DFT results

According to DFT (r2SCAN), Ga₂Nb₅Sn [Fmmm, #69] has a V/N of 17.6 Å³/atom.
According to DFT (r2SCAN), IrPtSi₄ [I4₁/amd, #141] has a V/N of 15.6 Å³/atom.
According to DFT (r2SCAN), Ga₂IrPd₂ [Cmmm, #65] has a V/N of 14.7 Å³/atom.
According to r²SCAN+rVV10, Br₄Cl₃SeTa₃ [P3m1, #156] has a V/N of 24.5 Å³/atom.
At the DFT (r2SCAN) level, ErO₄Tb [Cm, #8] shows a V/N of 12.7 Å³/atom.
According to DFT (r2SCAN), MgRuF6 [R-3] has a V/N of 12.5 Å³/atom.
At the DFT (r2SCAN) level, Ca₂O₄Ru [Cmce, #64] shows a V/N of 12.4 Å³/atom. In the lab, Ca2O4Ru (Pbca) shows a volume of 12.69 Å³/atom (diffraction).
According to DFT (r2SCAN), Ni3Rh [I4/mmm] has a V/N of 11.5 Å³/atom.